EuPO4 (space group P21/c) by PBE+D3 => lattice parameter along the a axis 6.394 Å, b 6.941 Å, lattice parameter c 8.086 Å, β 126.23 ° [experimental value: b = 6.862 Å (diffraction, on the paper's own axes)]
Rb2Zn3(SeO3)4 (space group P21/c) by vdW-DF-cx => lattice parameter along the a axis 14.237 Å, b 6.981 Å, lattice parameter c 14.687 Å, β 93.85 °
PrAlO3 (space group #167) by r²SCAN => lattice parameter along the a axis 5.348 Å, lattice parameter c 12.984 Å [experimental value: a = 5.334, c = 12.97 Å]
spinel MnFe2O4 by PBE+D3 (remark: D3 may have made this false) => lattice parameter along the a axis 8.393 Å [experimental value: a = 8.56 Å (H1_1 (spinel type), diffraction)]
AlB2-type TaB2 (space group #191) by r2SCAN0 => lattice parameter along the a axis 3.089 Å, lattice parameter c 3.268 Å [experimental value: a = 3.088 Å (AlB2 type, X-ray diffraction)]
ZrW2O8 (space group P213) by PBE+D3 (remark: D3 may have made this false) => lattice parameter along the a axis 9.241 Å [experimental value: a = 9.154 Å (cubic)]
RuGa2 (space group Fddd) by BLYP => lattice parameter along the a axis 4.895 Å, b 8.538 Å, lattice parameter c 8.813 Å [experimental value: a = 8.19, c = 8.712 Å (orthorhombic TiSi2 type, ceramic, powder XRD, on the paper's own axes)]
sulvanite (Cu3VS4) by r2SCAN+D4 => lattice parameter along the a axis 5.342 Å [experimental value: a = 5.38 Å (H2_4, diffraction)]
SmPO4 (space group #14) by HSEsol => lattice parameter along the a axis 6.298 Å, b 6.845 Å, lattice parameter c 7.976 Å, β 126.02 ° [experimental value: b = 6.89 Å (powder X-ray diffraction, on the paper's own axes)]
fluorite-type BaF2 by B3LYP => lattice parameter along the a axis 6.265 Å [experimental value: a = 6.19 Å]
Hg7InS6Cl5 (space group #2) by r²SCAN => lattice parameter along the a axis 7.495 Å, b 10.653 Å, lattice parameter c 13.912 Å, lattice angle α 109.49 °, β 105.68 °, angle between the a and b axes 93.13 °
FeCr2O4 (space group Fd-3m) by revTPSS => lattice parameter along the a axis 8.347 Å [experimental value: a = 8.36 Å (spinel)]
millerite (NiS) (space group #160) by rVV10 => lattice parameter along the a axis 9.660 Å, lattice parameter c 3.187 Å [experimental value: a = 9.616, c = 3.152 Å (millerite, 298 K, X-ray diffraction)]
Cr2(SO4)3 (space group #148) by r²SCAN => lattice parameter along the a axis 8.135 Å, lattice parameter c 22.073 Å [experimental value: a = 8.132, c = 21.943 Å (hexagonal)]
Ba6Ge25 (space group P4132) by revPBE => lattice parameter along the a axis 14.934 Å [experimental value: a = 14.563 Å (298 K, XRD)]
La3Si2 (space group #127) by revPBE => lattice parameter along the a axis 7.979 Å, lattice parameter c 4.478 Å [experimental value: a = 7.87, c = 4.5 Å]
HfRh (space group Pm-3m) by r2SCAN+rVV10 => lattice parameter along the a axis 3.242 Å [experimental value: a = 3.227 Å (CsCl type, X-ray diffraction)]
Fe4O5 (space group #63) by r2SCAN0 => lattice parameter along the a axis 2.858 Å, b 9.851 Å, lattice parameter c 12.514 Å [experimental value: a = 2.893, b = 9.807, c = 12.583 Å (X-ray powder diffraction, on the paper's own axes)]
Na2Ti3O7 (space group #11) by r²SCAN => lattice parameter along the a axis 8.539 Å, lattice parameter c 9.133 Å
YbAgGe (space group #189) by revPBE => lattice parameter along the a axis 7.249 Å, lattice parameter c 4.311 Å [experimental value: a = 7.05, c = 4.14 Å (hexagonal ZrNiAl-type, 300 K, diffraction)]
CsYHgSe3 (space group #63) by MS2 => lattice parameter along the a axis 4.252 Å, b 16.144 Å, lattice parameter c 11.036 Å [experimental value: a = 4.223, b = 15.839, c = 10.997 Å (153 K, diffraction, on the paper's own axes)]
orthorhombic SiS2 (space group #72) by r2SCAN-L => lattice parameter along the a axis 5.732 Å, b 9.771 Å, lattice parameter c 5.555 Å [experimental value: a = 5.564 Å (structure determination, on the paper's own axes)]
BGO (Bi4Ge3O12) by HSEsol => lattice parameter along the a axis 10.462 Å [experimental value: a = 10.524 Å (diffraction)]
L12 ScRh3 by LDA => lattice parameter along the a axis 3.838 Å [experimental value: a = 3.909 Å (diffraction)]